How well do first-principles methods describe KZnF3 (Pm-3m)?

Lattice thermal conductivity at 300 K. In the lab it is 5.5 W/(m K) (thermal conductivity, 295 K). Calculations give 3.46 W/(m K) with Boltzmann equation in PET-MAD, on a structure that the potential relaxed and DFT didn't, by the Boltzmann equation in a learned potential.